DFT results

Formula  Space group  System  experimental value  Method  Computed energy band gap [eV]
Ga5AlAs6  P3m1, trigonal  -  -  HSE06  1.44
NiCuSn4  P4/mmm, tetragonal  -  -  rSCAN  0.00
GaAl3N4  P-4m2  -1% biaxial strain in the (100) plane  GaAl3N4 (alloy, P63mc): band gap 5.2 eV (film, doped, 295 K, photoluminescence)  ωB97X  9.63
Ni2PtMn  P4/mmm  on the lattice of Ni2PtPd  -  optB88-vdW  0.00
PbZnTe2  P-4m2, tetragonal  on the lattice of HgZnTe2  -  HISS  0.43
Ni2Cu2Al  I4/mmm, tetragonal  -2% biaxial strain in the (001) plane  -  PBEsol  0.00
MgBe2S3  Cc, monoclinic  -  -  LDA  2.96
Mg2SiO4  P-3m1  -  Mg2SiO4 (Pnma): optical gap 8.4 eV (optical absorption and reflectivity)  DD-RSH-CAM  9.20
AcAg2BSe3S  P1  -  -  AM05  0.25
CaF2-type NiSi2  -  +1% biaxial strain in the (001) plane  -  HSE06  0.00
SrRhZn  P4/nmm, tetragonal  -  -  HSE06  0.00
Sn3Ge5  Amm2  -  -  HSE06  0.00
La3CuGe3  Imm2, orthorhombic  -3% biaxial strain in the (001) plane, other dimensions held  -  r²SCAN  0.00
TlSiS3  P-31m, trigonal  -  -  HSE06+D3  1.19
SrPb2O2I2  C2/m, monoclinic  -  -  DD-r2SCANH+SOC  3.74
IrSiGe  Pmn2_1, orthorhombic  -  -  HSE06  0.00
ordered Ta0.75Nb0.25NO  P1, triclinic  -  -  DD-RSH-CAM  3.26
ordered Ca2Mg0.5Zn0.5O3  C2/m, monoclinic  -  -  PBEsol  3.61
Ba4MgS5  R-3m  on the lattice of Ba4MgSe5  -  DSH  3.89
CsH2I  Pmmn  +2.4% biaxial strain in the (001) plane  -  GW (G0W0@LDA)  6.48
Cd6Te5Se  Cm, monoclinic  -  -  HSE06  1.35
AsTe2  C2/m, monoclinic  +4.5% shear strain between [001] and [010]  -  HISS  0.00
LaPtI  P-3m1, trigonal  +2.25% biaxial strain in the (0001) plane  -  HSE06+D3  1.20
BaMgAl3  I-4m2, tetragonal  on the lattice of BaMgGa3  -  HISS  0.00